Calculated properties

## ScNbC<sub>2</sub> in R-3m, (11-20) slab, 6.3 Å thick film
DFT-PBEsol results
workfunction: 3.40 eV

## YNi<sub>2</sub>B<sub>2</sub>C in I4/mmm, (100) slab, 5.3 Å thick film
DFT-PBEsol results
workfunction: 4.15 eV

## TiAlAs in Fdd2, (010) slab, 8.9 Å thick film
DFT-PBE results
workfunction: 3.80 eV

## MgMnN<sub>2</sub> in I-42d, (110) slab, 8.0 Å thick film
DFT-PBEsol results
remark: doubtful
workfunction: 4.00 eV

## Ni<sub>2</sub>GeSi in Pmc2<sub>1</sub>, (010) slab, 11.5 Å thick film
DFT-PBE results
workfunction: 4.37 eV

## L12-ordered PtFe<sub>3</sub>, (111) slab, 8.6 Å thick film
DFT-PBEsol results
workfunction: 4.78 eV

## Pb<sub>3</sub>Ge<sub>2</sub>Si in P3m1, (11-20) slab, 9.0 Å thick film
DFT-PBE results
workfunction: 4.23 eV

## PdNi3 in Pmmm, (110) surface, 4.1 Å film
DFT-PBEsol results
workfunction: 5.17 eV

## W in Im-3m, (111) slab, 7.3 Å thick film
DFT-PBEsol results
workfunction: 4.37 eV
measured: work function 4.35 eV (single crystal, (111) face)

## rock-salt TiN in Fm-3m, (001) surface, 6.3 Å film
AM05 results
workfunction: 2.78 eV
measured: TiN (Fm-3m): work function 4.5 eV (approximate value)

## ZrTiSi<sub>2</sub> in Pmn2<sub>1</sub>, (010) slab, 20.1 Å thick film
DFT (LDA) results
workfunction: 2.92 eV

## CdGeSe<sub>3</sub> in R3m, 2D form, 2L
rVV10 results
remark: doubtful
workfunction: 6.37 eV

## FeVSi2 in P21, (100) surface, 9.1 Å film
DFT-PBEsol results
remark: doubtful
workfunction: 3.78 eV

## SrLi<sub>4</sub>CTe in R3m, (11-20) slab, 8.5 Å thick film
DFT-PBEsol results
remark: doubtful: the cells may differ in a second way, such as a distortion that only some of them made, so their differences needn't come from the stated change
workfunction: 2.76 eV

## CoPtGeSi in Pmn2<sub>1</sub>, (100) slab, 7.0 Å thick film
optB86b-vdW results
workfunction: 4.91 eV

## TaNb<sub>2</sub>CN<sub>2</sub> in Immm, (001) slab, 9.4 Å thick film
DFT-PBEsol results
workfunction: 3.48 eV

## W<sub>2</sub>MoSi<sub>6</sub> in C2/m, (100) slab, 17.8 Å thick film
DFT-PBE results
workfunction: 4.74 eV

## RuCuAl<sub>4</sub> in R-3m, (11-20) slab, 8.2 Å thick film
DFT-PBEsol results
workfunction: 4.47 eV

## WTe<sub>2</sub> in Pmn2<sub>1</sub>, 2D form, 2L
DFT (LDA) results
remark: doubtful: the result may have an error that comes from the set-up or the analysis
workfunction: 4.67 eV
measured: WTe2 (Pmn21): work function 4.9 eV ((001) face, laser ARPES)

## Zr2S2SeTe in Pm, sheet, 2 layers
WC results
remark: doubtful
workfunction: 4.98 eV

## MoSn2S6 in C2/m, sheet, 2 layers
rev-vdW-DF2 results
remark: doubtful: the cells may differ in a second way, such as a distortion that only some of them made, so their differences needn't come from the stated change
workfunction: 5.89 eV

## δ-WN in P-6m2, (11-20) slab, 8.6 Å thick film
DFT-PBEsol results
workfunction: 4.57 eV
measured: WN (phase not stated): work function 5 eV (capacitor top electrode material)

## Ca6AuMg in C2/m, (100) surface, 11.8 Å film
DFT-PBE results
workfunction: 2.77 eV

## WMo in Pmmm, (001) slab, 4.4 Å thick film
DFT-PBE results
workfunction: 4.52 eV

## Ti3Nb2N5 in I4/mmm, (110) surface, 6.4 Å film
DFT-PBE results
workfunction: 2.74 eV

## niccolite (NiAs), (11-20) slab, 3.6 Å thick film
DFT-PBE results
workfunction: 4.61 eV

## marcasite RuP<sub>2</sub>, (100) slab, 10.2 Å thick film
DFT-PBE results
workfunction: 4.94 eV

## L10 NiFe, (110) slab, 8.7 Å thick film
DFT-PBEsol results
workfunction: 4.72 eV

## trigonal Te in P3121, (0001) surface, 9.9 Å film
SCAN results
workfunction: 4.45 eV
measured: Te (hexagonal, P3121): work function 4.95 eV

## HfMg in P-6m2, (11-20) surface, 7.6 Å film
DFT-PBE results
workfunction: 3.48 eV

## MoCoSi in F-43m, (110) slab, 5.9 Å thick film
DFT-PBE results
workfunction: 4.72 eV

## BaNi2P2 in I4/mmm, (101) surface, 11.3 Å film
DFT (LDA) results
workfunction: 4.42 eV